DFT results

Fe2P-type barium iodide; DFT (PBE); lattice parameter a 9.255 Å; unit cell dimension c 5.267 Å; vs expt.: a = 9.147, c = 5.173 Å (anti-Fe2P type, powder, high-pressure form)
MnCr2O4 [I41md]; DFT (PBEsol); lattice parameter a 5.944 Å; unit cell dimension c 8.191 Å
L10 NiPt [P4/mmm], Pd substituting for Pt, 1 in 16; DFT (PBEsol); lattice parameter a 2.681 Å; unit cell dimension c 3.564 Å; ⟨dNN⟩ (dopant site, 12-fold coordination) 2.630 Å; relative change in volume per atom -0.125 %
rhombohedral Ti7CN6 [R-3m], Ti-site Zr (Zr_Ti) (site 2 of 4), with 14.3% zirconium; DFT (PBEsol); lattice parameter a 3.023 Å; unit cell dimension c 51.75 Å; ⟨dNN⟩ (dopant site, 6-fold coordination) 2.250 Å; relative change in volume per atom 4.070 %
monoclinic SnSi2O6 [C2]; DFT (PBE); lattice parameter a 9.355 Å; unit-cell edge length b 4.958 Å; unit cell dimension c 5.759 Å; density ρ 3.368 g/cm^3; average nearest-neighbor distance 1.668 Å; mean separation ⟨d⟩ between tin and its 4 closest neighbors 1.952 Å
tetragonal Mn6CuAlC2 [P4/mmm], Mn-site Li (Li_Mn) (site 1 of 3), 1 in every 24 substituted; DFT (PBEsol); lattice parameter a 3.757 Å; unit cell dimension c 7.567 Å; ⟨dNN⟩ (dopant site, 2-fold coordination) 1.889 Å; relative change in volume per atom -0.245 %
filled skutterudite EuRu4P12; DFT-LDA; lattice parameter a 7.971 Å; vs expt.: a = 8.041 Å (X-ray diffraction)
monoclinic TaMo3S6Se2 [Pm], S-site N (N_S) (site 2 of 6), 1 in every 12 substituted; PBE+D3(BJ); lattice parameter a 5.552 Å; unit-cell edge length b 3.212 Å; unit cell dimension c 12.22 Å; ⟨dNN⟩ (dopant site, 3-fold coordination) 2.001 Å; relative change in volume per atom -0.333 %